Computed values

formula; space group; case; method; remark; result; measured
Si8C7Ge; Pm, no. 6; ε = +2.25% along [001], all other strain components zero; DFT-PBE; -; "mean distance to the nearest neighbour 1.934 Å; shortest distance from C to its first shell of neighbours 1.880 Å; longest distance from C to its first shell of neighbours 2.033 Å"; -
WMo3S4Se4; Cm; +4.5% uniaxial strain along [001], other dimensions held; PBE+D3(BJ); -; "hole mass (harmonic mean over directions) 0.734 m_e; energy relative to the unstrained cell 22.00 meV/atom; uniaxial stress, positive in tension 8.019 GPa"; -
ScAlO3; Cm; -; SevenNet-l3i5+D3(BJ) (machine-learned potential); without LO-TO splitting; top optical phonon 758 cm-1; -
Al3InAsSb3; R3m, no. 160; -; DFT-PBE; -; "density 4.405 g/cm³; mean distance to the nearest neighbour 2.643 Å; lattice constant a 4.388 Å; lattice constant c 43.13 Å; mean distance from the In site to its 4 nearest neighbours 2.796 Å"; -
SrSe2; I4/mcm, no. 140; at the lattice parameters of SrS2; DFT-r2SCAN; -; calculated smallest direct gap 1.933 eV; -
LiNaS2; P3m1, no. 156; (0001)-plane biaxial strain: -1.5%; DFT-PBEsol; -; "lattice constant a 4.161 Å; lattice constant c 9.885 Å; density 2.107 g/cm³; mean distance to the nearest neighbour 2.433 Å; shortest distance from Li to its first shell of neighbours 2.614 Å; longest distance from Li to its first shell of neighbours 2.719 Å"; -
GeSiO4; I-4, no. 82; -; PBE0@PBE; -; calculated band gap 7.31 eV; -
cubic strontium titanate; -; -; MACE-MPA-0 (machine-learned potential); -; "shear modulus (Hill average) 108.3 GPa; Young's modulus (Hill average) 269.0 GPa; elastic constant C11 313.9 GPa; elastic constant C12 103.9 GPa; elastic constant C44 110.5 GPa"; shear modulus 112.8 GPa (pulse-echo ultrasonics at ambient conditions), Young's modulus 267 GPa, C11 318.1 GPa (cubic, single crystal), C12 103 GPa (cubic perovskite, 298 K), C44 124 GPa (single crystal)
W3TiSi8; Immm; -; PET-OMat-S (machine-learned potential); -; "shear modulus (Hill average) 143.4 GPa; Young's modulus (Hill average) 345.7 GPa"; -
SiO2; C2/c; -; DFT-PBEsol; -; "lowest optical phonon at the zone centre (negative if imaginary) 62.16 cm⁻¹; mean electronic relative permittivity 2.229; long-wavelength refractive index (mean over directions) 1.493"; "SiO2 (quartz, P3121): refractive index 1.55 (rounded); SiO2 (α-quartz, P3121): electronic permittivity 2.4"
Al4Pt13Eu6; Im-3m, no. 229; -; PBE+U; -; net moment 1.83 μB/atom; -
Ga2B2N3P; Pmm2; -; DFT (LDA); doubtful: it includes the strain energy of another functional's geometry; energy of formation 0.00 eV/atom; -
Ag5Ti2F13; C2/m; +0.5% biaxial strain in the (001) plane; DFT-PBEsol; -; volume 13.5 Å³/atom; -
In2Au3Pd2Ge3; P2/m, no. 10; -; DFT-PBEsol; -; mean distance from the Ge site to its first shell of neighbours 2.865 Å; -
Ga5InN6; Cm, no. 8; (001)-plane biaxial strain: +0.5%; DFT-PBEsol; -; volume 12.1 Å³/atom; -
CuAg2ClBr2; P3m1, no. 156; -; PET-OMAD-S (machine-learned potential); -; lowest optical phonon at the zone centre (negative if imaginary) 10.33 cm⁻¹; -
CaCdSn; P-62m; -; DFT-PBEsol; -; volume 25.4 Å³/atom; -
Ni; Fm-3m; started as Fmmm; ADP (force field); -; bulk modulus 181 GPa; bulk modulus 187.6 GPa (0 K)
Al6Ir2Pt; Pmmm, no. 47; (001)-plane biaxial strain: +0.5%; PET-OMAD-S (machine-learned potential); -; "energy relative to the unstrained cell 0.910 meV/atom; mean in-plane stress, positive in tension 1.688 GPa"; -
Ti3ZrSi3Ge; Pm, no. 6; -; PET-OMat-S (machine-learned potential); without LO-TO splitting; top optical phonon 420 cm-1; -
Li2ScBiS4; C2/m; -; DFT-r2SCAN; -; "lattice constant a 12.48 Å; lattice constant b 3.810 Å; lattice constant c 6.738 Å; density 4.164 g/cm³; mean distance to the nearest neighbour 2.641 Å; β of the conventional cell 99.65 °"; -
Ti3HfSi4; Pm, no. 6; (001)-plane biaxial strain: -1.2%; PET-OMat-S (machine-learned potential); -; "energy relative to the unstrained cell 3.806 meV/atom; mean in-plane stress, positive in tension -3.284 GPa"; -
TaSnS2Se2; -; sheet, +0.8% biaxial strain in its plane; DFT-PBE; -; calculated band gap 0.00 eV; -
TiNaNI; R3m, no. 160; -; PET-OMat-S (machine-learned potential); -; energy of formation -0.73 eV/atom; -